When NaS2Sb (Cc) is calculated with DFT (r2SCAN), the net magnetic moment μ is 0.00 Bohr magnetons per atom.

We ran DFT (PBEsol) on C2Hf3Zn (P-3m1) and found that its square-wire resistivity ρ (w = 8 nm, T = 300 K) is 36.3 uOhm cm.

When CrS3Sb (Pnma) is calculated with DFT (r2SCAN), the E_form is -0.70 eV/atom.

When ClF6NNb2 (Pma2) is calculated with the Bethe-Salpeter equation (on r2SCAN's bands), the S1 exciton binding energy (BSE) is 1.103 eV, the splitting between the lowest singlet and the lowest bright exciton is 107 meV, the energy difference ΔE between the first non-dark singlet state and the lowest singlet state is 107 meV, the total oscillator strength f_tot of the first bright exciton is 1.32 per nm³, the oscillator strength f of the lowest-energy bright exciton, maximized over light polarization is 4.0 per nm³ and the ΔEST is 60.7 meV.

When F6HfNa2 (P321) is calculated with DFT (r2SCAN), the εs is 5.2.

When Au2Ca5Te2 (R-3m) is calculated with r2SCAN+rVV10, the net magnetic moment μ is 0.09 Bohr magnetons per atom.

When IrTe2 (P-3m1) is calculated with DFT (PBE), the ωp,min over all directions is 3.63 eV, the maximum plasma frequency over all directions is 5.14 eV, the rms Fermi velocity is 5.73 10⁵ m/s, the ρ0λ is 13.8 10⁻¹⁶ Ω m², the ρλ along the best axis is 11.5 10⁻¹⁶ Ω m² and the ρ × λ (worst-case axis) is 22.4 10⁻¹⁶ Ω m².

We ran phonons alone in r2SCAN, at 300 K on C4NbScZr2 (I4/mmm) and found that its electronic mean free path ℓ at T = 300 K calculated with r²SCAN is 9.2 nm.

We ran DFT (PBEsol) on Na2Pb5Sn (P4/mmm) and found that its Allen–Dynes logarithmic average frequency is 6.2 meV, its λL (clean limit) is 39 nm, its coherence length ξ of the defect-free superconductor is 128 nm, its superconducting gap variation over the Fermi surface is 31 % and its λ × mean-squared phonon energy is 53 meV².

We ran DFT (r2SCAN) on Ca5GaZn4 (P4/mmm) and found that its flat-surface absorptance averaged over the solar spectrum is 30 %, its negative of the ratio of the real to the imaginary part of the permittivity at 800 nm is 1.62, its R(800 nm) is 76 %, its light transmittance τv of a layer of thickness 10 nm under daylight illumination is 37 %, its reflectance difference between polarizations at 800 nm is 7 points and its ratio of the two largest principal plasma energies (smaller/larger) is 1.

We ran derived from G0W0 from r2SCAN (with r2SCAN's spin-orbit coupling added) on tetragonal BiOI (P4/nmm) and found that its computed absolute deviation of the G0W0 bandgap with spin-orbit coupling from 1.7 eV is 0.66 eV.

When Ca2CuZn (Pmma) is calculated with r2SCAN+rVV10, the degree of current spin polarization (negative when minority-spin dominated) is 0.0 %, the rms Fermi velocity is 5.05 10⁵ m/s, the ωp,min over all directions is 3.40 eV, the ρ0λ is 15.6 10⁻¹⁶ Ω m², the ρλ along the best axis is 11.3 10⁻¹⁶ Ω m² and the ρ × λ (worst-case axis) is 23.4 10⁻¹⁶ Ω m².

We ran DFT (r2SCAN) on Mg2Pt2Sn (P3m1) and found that its E_form is -0.78 eV/atom.

We ran r2SCAN+rVV10 on 2H-S2Sn and found that its computed Kane parameter Ep for the transition across the lowest direct bandgap is 0.19 eV and its computed blueshift of the optical absorption onset from the electronic band gap is 0.51 eV.

We ran r2SCAN+rVV10 on LuZn3AuSe5 (P3m1) and found that its net magnetic moment μ is 0.00 Bohr magnetons per atom.

We ran DFT (r2SCAN) on FLuSe (P4/nmm) and found that its atomic volume is 16.8 Å^3/atom.

We ran DFT (r2SCAN) on Al16Li6Pt7 (Fm-3m) and found that its net magnetic moment μ is 0.00 Bohr magnetons per atom.

When Cu3Au-type Ni3Sn is calculated with DFT (r2SCAN), the mass density is 9.76 g/cm3, the energy above the convex hull of competing phases is 6 meV per atom, the cohesion energy is 4.43 eV/atom and the D(EF) is 0.53 per eV per atom.

We ran r2SCAN+rVV10 on Na2Se3Zr (C2/m) and found that its net magnetic moment μ is 0.00 Bohr magnetons per atom.

We ran PBEsol, Reuss's bound at 300 K on Ge7Os3 (Im-3m) and found that its Reuss lower bound on the bulk modulus at T = 300 K from GGA-PBEsol is 159.1 GPa.

When As2Rb2Sn (Ibam) is calculated with r2SCAN+rVV10, the net magnetic moment μ is 0.00 Bohr magnetons per atom.

We ran DFT (r2SCAN) on PPd2SiSr2 (P-6m2) and found that its E_form is -0.91 eV/atom.

When KBiO2 (C2/c) is calculated with the Wannier-Mott model (on r2SCAN's masses and permittivity), the exciton radius in the hydrogenic Wannier-Mott model is 5.8 angstrom and the excitonic binding energy EB from the Mott–Wannier model is 0.305 eV.

We ran r2SCAN+D4 on N2BrCl (R3m) and found that its E_form is -0.02 eV/atom.

When KP2S6Sb (P21) is calculated with r2SCAN+rVV10, the atomic volume is 24.4 Å^3/atom. In the lab, it shows a volume of 24.63 Å³/atom (293 K, diffraction).

When CoGaNd2O6 (R-3) (treated as non-magnetic) is calculated with r2SCAN+U, the mass density is 7.71 g/cm3.

When Ag3HS2 (R-3m) is calculated with derived from G0W0 from r2SCAN, the computed absolute difference between the G0W0 band gap and 1.7 eV is 0.97 eV.

When BaBrNSr (R-3m) is calculated with r2SCAN+rVV10, the εs is 18.4.

We ran r2SCAN+rVV10 on HgSb4Se7 (C2/m) and found that its computed electronic band gap is 0.46 eV.

We ran DFT (PBEsol) on CoIn5Lu (P4/mmm) and found that its e-ph-limited resistivity at 300 K, minimised over current direction is 11.74 uOhm cm, its ratio of the resistivity along the least conductive direction to that along the most conductive is 1.72, its ρph(77 K) from Ziman's resistivity formula is 2.61 uOhm cm, its phonon-limited TCR at 300 K is 0.35 % per K, its Drude relaxation time at 300 K is 17.5 fs and its ħω_p (PBEsol) is 4.53 eV.

When B2MgO7U (Pbcm) is calculated with DFT (r2SCAN), the electronic dielectric constant is 3.02, the lowest optic-mode frequency ω_opt,min is 34 cm-1, the highest Γ-point phonon frequency including LO–TO splitting is 1518 cm-1 and the Pekar factor 1/ε∞ − 1/ε_0 is 0.185.

When AsNaZn (Pnma) is calculated with HSE06+D3, the net magnetic moment μ is 0.00 Bohr magnetons per atom.